Computed values

At the HSE06+D3(BJ) level, trigonal In$_{2}$PAs [P3m1] shows a computed E$_{g}$^dir of 0.908 eV. According to PBE, rock-salt cadmium(II) telluride [Fm$\bar{3}$m] has a D(E) averaged from about 0.4 eV below to about 0.4 eV above E$_{F}$ of 0.367 states/eV per atom, a shear modulus (VRH average) of 19.78 GPa, an E$_{VRH}$ of 52.06 GPa, a total energy per atom referenced to the wurtzite (B4) structure of 169.4 meV atom⁻¹, a VRH Poisson's ratio of 0.316 and a speed of sound (longitudinal, polycrystalline) of 3.270 km s⁻¹. Experiment gives CdTe (F-43m) a shear modulus of 14.2 GPa and a longitudinal speed of sound of 3.08 km/s. Experiment gives CdTe (zincblende, F-43m) a Young's modulus of 37 GPa and a Poisson's ratio of 0.41. According to PBE, face-centered cubic gold has a single-crystal elastic constant C44 of 27.95 GPa. Experiment gives Au (Fm-3m) a C44 of 42 GPa (cubic, single crystal, 296.5 K). According to PBE, trigonal MgZnO$_{2}$ [P3m1] (+3.6% biaxial strain in the (0001) plane, other dimensions held) (remark: without LO-TO splitting) has a highest optical phonon frequency at Γ of 477 cm-1. According to PBEsol, orthorhombic MgZn$_{2}$Se$_{3}$ [Imm2] has a formation energy per atom of -0.8 eV/atom. According to PBE, trigonal C$_{5}$Si$_{7}$ [P3m1] (+1.8% shear strain between [1-100] and [0001]) has a D(E) averaged from about 0.4 eV below to about 0.4 eV above E$_{F}$ of 0.167 states/eV per atom, a strain energy of 1.161 meV atom⁻¹ and a σ$_{shear}$ of 1.697 GPa. According to PBE, rhombohedral InBNAs [R3m] (on the lattice of InBNP) has a ⟨d$_{NN}$⟩ of 1.814 Å and an average distance from the As site to its 3 nearest neighbors of 2.098 Å. According to MACE-MPA-0 (machine-learned potential), tetragonal Ni$_{6}$ZnAlC$_{2}$ [P4/mmm] has a bulk modulus K of 182 GPa. At the SevenNet-l3i5 (machine-learned potential) level, PtCu2Al [Cmmm] shows a shear modulus (VRH average) of 44.87 GPa, an E$_{VRH}$ of 122.6 GPa, a VRH Poisson's ratio of 0.366, a speed of sound (longitudinal, polycrystalline) of 4.459 km s⁻¹, a transverse sound velocity v$_{t}$ of the polycrystalline aggregate of 2.052 km s⁻¹ and a Debye temperature from elastic wave velocities of 288.4 K. At the r2SCAN level, rhombohedral Na$_{2}$BiSbO$_{6}$ [R3] (-0.5% biaxial strain in the (0001) plane) shows a cell length a of 5.430 Å, a lattice parameter c of 15.87 Å, a calculated density of 5.810 g/cm³, a ⟨d$_{NN}$⟩ of 2.074 Å, a smallest first-neighbour distance of bismuth of 2.095 Å and a distance from bismuth to the furthest atom in its first coordination sphere of 2.140 Å. According to GW (G₀W₀@LDA), B3 aluminum monophosphide has a computed E$_{g}$^dir of 3.809 eV. Experiment gives it a smallest direct gap of 3.62 eV (experimental value from Madelung's handbook). According to PBE, a two-dimensional crystal of lanthanum(II) bromide (LaBr$_{2}$) (+1% biaxial strain in its plane) has a ⟨d$_{NN}$⟩ of 3.068 Å, a distance between the outermost atomic planes of 3.775 Å, a smallest first-neighbour distance of lanthanum of 3.068 Å and a distance from lanthanum to the furthest atom in its first coordination sphere of 3.068 Å. At the PBE level, tetragonal beryllium selenide (BeSe) [P4$_{2}$/mnm] shows a total energy per atom referenced to the wurtzite (B4) structure of 49.28 meV atom⁻¹. At the r2SCAN level, monoclinic PtPd$_{2}$NiSi$_{4}$ [Pm] (+2% biaxial strain in the (001) plane, other dimensions held) shows a computed bandgap energy of 0.0 eV. At the PBE level, rhombohedral Pb$_{3}$Zn$_{2}$S$_{3}$Se$_{2}$ [R3m] shows a volume per atom of 27 A^3/atom. At the MACE-MPA-0 (machine-learned potential) level, rhombohedral Na$_{2}$TaNbO$_{6}$ [R$\bar{3}$] (remark: without LO-TO splitting) shows a highest optical phonon frequency at Γ of 909 cm-1. At the PBE level, monoclinic TiPt$_{3}$Si$_{4}$ [Pm] shows a cell length a of 5.586 Å, a unit-cell parameter b of 3.574 Å, a lattice parameter c of 6.222 Å, a calculated density of 9.964 g/cm³, a ⟨d$_{NN}$⟩ of 2.464 Å and a β (conventional cell) of 90.12 deg. According to GW (G₀W₀@LDA), Janus SnSSe [P3m1] has a computed bandgap energy of 1.1 eV. Measurements on SnSSe (alloy, P-3m1) find a band gap of 1.59 eV (nanostructure, diffuse reflectance). According to PBE0@PBE, a two-dimensional crystal of GeSb$_{2}$SeTe$_{3}$ (+2% uniaxial strain along a shortest lattice vector) has a computed bandgap energy of 1.5 eV. According to PBE, a two-dimensional crystal of GST-124 (GeSb$_{2}$Te$_{4}$) has a cell length a of 4.257 Å, a ⟨d$_{NN}$⟩ of 2.983 Å, a distance between the outermost atomic planes of 11.13 Å, a smallest first-neighbour distance of germanium of 2.833 Å and a distance from germanium to the furthest atom in its first coordination sphere of 2.833 Å. At the r2SCAN level, trigonal Al$_{2}$NP [P3m1] (at 10 GPa) shows a volume per atom of 14 A^3/atom. According to PET-OMat-S (machine-learned potential), antiferrodistortive strontium titanium trioxide (+3% uniaxial strain along [001], other dimensions held) has a strain energy of 9.517 meV atom⁻¹ and a uniaxial tensile stress (negative in compression) of 7.929 GPa. At the PET-MAD-S 1.6 (machine-learned potential) level, zinc-blende aluminium antimonide (-3% uniaxial strain along [111], other dimensions held) shows a strain energy of 7.677 meV atom⁻¹ and a uniaxial tensile stress (negative in compression) of -2.913 GPa. At the LDA level, a two-dimensional crystal of Hg$_{3}$AsSe$_{4}$I shows a computed bandgap energy of 2.2 eV. According to LDA, 2H-gallium monoarsenide has a volume per atom of 22 A^3/atom. Experiment gives GaAs (F-43m) a volume of 22.59 Å³/atom (diffraction). According to PBE0, Ag2Se [Pn-3m] has a computed bandgap energy of 3.0 eV. Experiment gives Ag2Se (P212121) a band gap of 0.08 eV (293 K). At the PBE0@PBE level, cubic Ga$_{3}$AlN$_{4}$ [P$\bar{4}$3m] (+2% biaxial strain in the (001) plane) shows a computed bandgap energy of 4.1 eV. Experiment gives Al0.25Ga0.75N (alloy) an optical gap of 4.2 eV (film, nanostructure, 10 K, approximate absorption edge, waveguide layer in GaN quantum dot heterostructure, photoluminescence excitation). At the r2SCAN level, ScZrGa2 [Pmmm] (-2% biaxial strain in the (001) plane) shows a D(E) averaged from about 0.2 eV below to about 0.2 eV above E$_{F}$ of 0.745 states/eV per atom and an average Fermi velocity of 3.781 10⁵ m/s. At the PBE level, thiospinel CuIr$_{2}$S$_{4}$ [Fd$\bar{3}$m] (-1.5% biaxial strain in the (001) plane) shows a computed bandgap energy of 0.0 eV. Experimentally, unstrained CuIr2S4 (triclinic charge-ordered low-temperature phase, P-1) has a band gap of 0.15 eV (single crystal, infrared reflectance). According to LDA, orthorhombic TiV [Cmmm] has a density of states at the Fermi level of 2.006 states/eV per atom and an average Fermi velocity of 3.099 10⁵ m/s. According to GFN1-xTB (tight binding), tetragonal nickel disilicide (NiSi$_{2}$) [I4/mmm] (remark: doubtful: it relaxed to a cell whose proportions differ from the given one's by over 8%) has a volume per atom of 15 A^3/atom. In the lab, NiSi2 (Fm-3m) shows a volume of 13.17 Å³/atom (diffraction). According to MS2, a two-dimensional crystal of Ge$_{2}$SSe$_{3}$ (remark: doubtful) has an ionization potential of 5.6 eV.